First-principles data

According to DFT (PBE), K2IrCl6 (space group Fm-3m) has an average volume per atom of 27.4 Å³ per atom.
According to r²SCAN+rVV10, Ga₄RbAs₂ (space group Cmce, #64) has an E_form of -0.32 eV per atom.
At the DFT (r2SCAN) level, BeScLiP₂ (space group P3m1, #156) shows a compression modulus of 88 GPa.
According to r²SCAN+U, MnLa₂GeO₆ (space group Fm3̄m, #225) has an average volume per atom of 12.1 Å³ per atom.
According to DFT (PBE), SnPt₄ (space group Cmmm, #65) has an E_form of -0.27 eV per atom.
At the DFT (r2SCAN) level, stannite GaZn₂CuSe₄ shows a calculated density of 5.41 g cm⁻³, an energy above the lowest-energy combination of other phases of 4 meV atom⁻¹ and a crystal binding energy relative to isolated atoms of 3.18 eV per atom.
According to r²SCAN+rVV10, thallium hafnium bromide (Tl₂HfBr₆) (space group P4/mnc, #128) has a total magnetic moment per atom of 0.00 Bohr magnetons per atom.
At the DFT (r2SCAN) level, PtGa (space group P213) shows an elastic shear modulus of 62.3 GPa and a Young modulus of 169 GPa.
At the r²SCAN+rVV10 level, cobalt chloride (CoCl₂) (space group Cmce, #64) shows an E_form of -1.07 eV per atom. Measurements on CoCl2 (CdCl2 type, R-3m) find a formation enthalpy of -325.5 kJ/mol.
According to DFT (PBE), calcium fluoride (CaF₂) (space group P6₃/mmc, #194) has an E_form of -3.71 eV per atom. In the lab, CaF2 (fluorite, Fm-3m) shows a formation enthalpy of -1215 kJ/mol, or -4.198 eV/atom (298 K).
According to r²SCAN+U, FeMgRbF₆ (space group Imma, #74) has an average volume per atom of 15.1 Å³ per atom.
According to DFT (PBE), Mg₆Gd (space group R3̄m, #166) has a highest magnetic moment on any atom of 7.15 μ_B, a magnetization of 0.00 T, a modulus of the electron spin polarization P(E_F) of 0.0 % and a FM stabilisation energy against the most favourable competing order of -15 meV per magnetic atom.
At the DFT (r2SCAN) level, ZrSr₂GeO₆ (space group P4/mbm, #127) shows a total magnetic moment per atom of 0.00 Bohr magnetons per atom.
At the DFT (r2SCAN) level, Sn₂Ag₂Sr (space group P4/nmm, #129) shows an average volume per atom of 25.5 Å³ per atom. When Sn2Ag2Sr (I4/mmm) is measured, the volume is 25.58 Å³/atom (diffraction).
According to DFT (r2SCAN), SnPt₂Mg₂ (space group P4/mbm, #127) has a total magnetic moment per atom of 0.00 Bohr magnetons per atom.
At the G0W0 from r²SCAN (with r²SCAN's spin-orbit coupling added) level, CdBiO₂I (space group P2₁/m, #11) shows a calculated E_g^dir (G0W0+SOC) of 3.49 eV and a calculated G₀W₀+SOC gap difference E_g(direct) − E_g(fundamental) of 0.19 eV.
At the r²SCAN+U level, ilmenite-type MnSnO3 (space group R-3) shows an average volume per atom of 12.1 Å³ per atom. Experimentally, MnSnO3 (R-3) has a volume of 12.02 Å³/atom (diffraction).
At the hybrid DFT (HSE06) level, CsTl4F5 (space group I-4) shows an E_form of -1.88 eV per atom.
At the DFT (r2SCAN) level, IrTiH (space group P4/mmm, #123) shows a total magnetic moment per atom of 0.00 Bohr magnetons per atom.
According to r²SCAN+U, GeVO₄ (space group Cc, #9) (remark: the magnetic order is undecided) has a highest magnetic moment on any atom of 0.83 μ_B and a magnetization of 0.21 T.
According to PBE+U, Cs3Co3FeO8 (space group P-4) has a total magnetic moment per atom of 0.13 Bohr magnetons per atom.
According to r²SCAN+rVV10, CoScC₂ (space group P4/nmm, #129) has an average volume per atom of 9.9 Å³ per atom.
At the DFT (r2SCAN) level, FeV (space group P4mm, #99) shows a total magnetic moment per atom of 0.00 Bohr magnetons per atom. In experiments on FeV (CuZn type, Pm-3m), the saturation moment per atom is 0.49 μB (0 K, ordered state).
According to rev-vdW-DF2, TlSO3F (space group P21/m) has an average volume per atom of 16.9 Å³ per atom.